PBE run on R-Nb2O5 in C2/m, (100) surface, 19.5 Å film finished: calculated smallest direct gap = 1.831 eV [experimental value: bulk Nb2O5 (orthorhombic, Pbam): band gap = 3.5 eV]
PBEsol run on B1 silver chloride(001) surface, t_film = 5.5 Å finished: calculated smallest direct gap = 2.151 eV [experimental value: bulk AgCl (Fm-3m): smallest direct gap = 5.15 eV (single crystal, direct transition at zone centre)]
HSE06@PBE run on ordered In0.5Ga0.5Te in P63mc, no. 186, 2D slab, 3-layer slab finished: calculated smallest direct gap = 1.238 eV
LAK run on ordered Cd0.5Hg0.5Te, (11-20) thin film, approximately 9 Å thick, {110} in cubic notation, with selenium replacing the outermost tellurium finished: calculated smallest direct gap = 1.062 eV
r²SCAN+rVV10 run on Cu2InAlO4 in P-3m1, (10-10) surface, 10.6 Å film finished: calculated smallest direct gap = 1.097 eV
HSE06 run on Ge2 S5 Sc2 in P-3m1, no. 164, 2D slab, 2-layer slab finished: calculated smallest direct gap = 1.425 eV
HSEsol run on Ge1 Sb2 Se4 in R3m, no. 160 finished: calculated smallest direct gap = 0.534 eV
HSE06@PBE run on GeSi2N4 in P21/m finished: calculated smallest direct gap = 5.367 eV
HSE06@PBE run on ordered Ga0.4Al0.6Sb in C2, no. 5 finished: calculated smallest direct gap = 1.603 eV
PBE run on lanthanum lutetium oxide(11-20) surface in P3m1, no. 156, t_film = 7.5 Å finished: calculated smallest direct gap = 3.056 eV [experimental value: LaLuO3 (Pnma): optical gap = 5.6 eV (at an unstated temperature, on a single crystal)]
revPBE+D3(BJ) run on 6H-cadmium iodide in P-3m1, no. 164, 2D slab, 4-layer slab finished: calculated smallest direct gap = 2.707 eV [experimental value: CdI2 (P63mc): smallest direct gap = 3.8 eV (at an unstated temperature, by optical reflectivity, on a single crystal)]
PBEsol+D3(BJ) run on gamma-CuBr in F-43m, (110) surface, 8.1 Å film finished: calculated smallest direct gap = 1.341 eV [experimental value: bulk CuBr (zinc blende, F-43m): band gap = 3.05 eV (298 K)]
HSE06@PBE run on yttrium gallium selenide (YGaSe3) in P3m1, no. 156 finished: calculated smallest direct gap = 1.080 eV
HSE06@PBE run on tetragonal zirconia finished: calculated smallest direct gap = 6.190 eV [experimental value: ZrO2 (tetragonal, P42/nmc): smallest direct gap = 5.87 eV (film, nanostructure, 5 nm layers in Al2O3 nanolaminate, Al2O3 absorption subtracted, optical transmission and reflection)]
PBEsol run on lithium gallium aluminum oxide (Li2GaAlO4) in C2/m, no. 12 finished: calculated smallest direct gap = 5.026 eV
HSEsol run on β-beryllium oxide(001) surface, t_film = 4.0 Å finished: calculated smallest direct gap = 6.361 eV [experimental value: bulk BeO (P63mc): band gap = 10.6 eV]
LDA run on As1 Hg2 I1(11-20) surface in R3m, no. 160, t_film = 4.5 Å finished: calculated smallest direct gap = 1.971 eV
PBE0@PBE run on gallium aluminum nitride (GaAl5N6) in P31m, no. 157 finished: calculated smallest direct gap = 5.600 eV
HSE06 run on magnesium lead oxide (MgPbO3) in R3c, no. 161, (11-20) facet, t_film = 5.4 Å finished: calculated smallest direct gap = 2.086 eV
PBE run on TiSiO4 in P2/c, (001) surface, 6.7 Å film finished: calculated smallest direct gap = 1.883 eV
HSE06 run on Sb2 Sn1 Te4 in R-3m, no. 166, 2D slab, 2-layer slab finished: calculated smallest direct gap = 0.660 eV
WC run on ordered InP0.5As0.5(100) surface in Pmn21, no. 31, t_film = 4.3 Å finished: calculated smallest direct gap = 1.675 eV
HSE06@PBE run on S1 Sb2 Se1 Te1 in P2/m, no. 10 finished: calculated smallest direct gap = 0.827 eV
PBEsol run on aluminum nitride, (11-20) thin film, thickness: approx. 11 Å finished: calculated smallest direct gap = 2.945 eV
HSEsol run on CdZn3O4 in P3m1, (11-20) surface, 6.6 Å film finished: calculated smallest direct gap = 2.568 eV [experimental value: CdZn3O4 (alloy, P63mc): band gap = 2.46 eV (film, near-band-edge luminescence)]
HSE06@PBE run on Br4 Cd3 F2 in I4/mmm, no. 139 finished: calculated smallest direct gap = 2.783 eV
PBEsol+D3 run on sinoite (disilicon dinitride oxide), (010) facet, t_film = 5.5 Å finished: calculated smallest direct gap = 2.732 eV
HSE06@PBE run on H-lanthanum borate(010) surface in P21/m, no. 11, t_film = 10.3 Å finished: calculated smallest direct gap = 6.357 eV
PBE run on LiScTe2 in R3m, (11-20) surface, 6.9 Å film finished: calculated smallest direct gap = 1.100 eV
PBEsol run on As1 Ga1 In1 Sb1(11-20) surface in P3m1, no. 156, t_film = 4.3 Å finished: calculated smallest direct gap = 1.497 eV
r2SCAN run on Ag1 As2 Cu1 S2(100) surface in Pmn21, no. 31, t_film = 5.8 Å finished: calculated smallest direct gap = 1.306 eV
GLLB-SC run on wurtzite cadmium telluride(10-10) surface in P63mc, no. 186, t_film = 8.1 Å finished: calculated smallest direct gap = 2.384 eV [experimental value: CdTe (P63mc): band gap = 1.47 eV (film, UV-Vis absorption)]